DFT results

rev-vdW-DF2 gives Re2O4Cl5 (space group P1) a mean atomic volume of 22 A^3/atom. Experimentally, Re2O4Cl5 (P1) has a volume of 22.82 Å³/atom (diffraction).
PBE gives Pt3Ti3GeSi2 (space group P-6) a mean atomic volume of 15 A^3/atom.
MACE-MPA-0 (machine-learned potential) predicts that InS (space group Fm-3m) has a shear modulus (VRH average) of 17.56 GPa, an isotropic Young's modulus in the Voigt–Reuss–Hill (VRH) scheme of 47.43 GPa, an elastic stiffness c11 of 91.06 GPa, an elastic stiffness c12 of 33.74 GPa and an elastic stiffness c44 of 12.51 GPa.
GW (G₀W₀@PBE) predicts that SnHfO4 (space group P-4m2) has a calculated electronic band gap of 2.9 eV.
LDA predicts that AuBiH4 (space group Cmmm) (at 1.5 GPa) has a N(E) within ~0.2 eV of EF of 0.262 states/eV per atom.
PBEsol gives Ga4ZnCdO8 (space group F-43m) a bulk modulus K of 178 GPa.
AM05 predicts that NaCl-type LaP has a mean atomic volume of 27 A^3/atom. Experiment gives LaP (Fm-3m) a volume of 27.34 Å³/atom (diffraction).
PBEsol gives Mg6TeSO12 (space group R-3) a min. optical phonon freq. at Γ (imag. as negative) of 156.3 1/cm, an average electronic part of the relative permittivity of 3.283, a direction-averaged n(0) of 1.812 and a ne − no of 0.005.
LDA gives Nb2TaTi (space group Pmmm) an E_form of 0.0 eV per atom.
MACE-MPA-0 (machine-learned potential) gives ZnCaO2 (space group P3m1) a min. optical phonon freq. at Γ (imag. as negative) of 104.9 1/cm.
r²SCAN predicts that a sheet of MoWS2Se2 has a min. optical phonon freq. at Γ (imag. as negative) of 117.7 1/cm.
r²SCAN gives TaAlO4 (space group P1) (Cm chemical order, 62% hetero-pairs) a mean atomic volume of 12 A^3/atom. When TaAlO4 (C2/m) is measured, the volume is 11.73 Å³/atom (diffraction).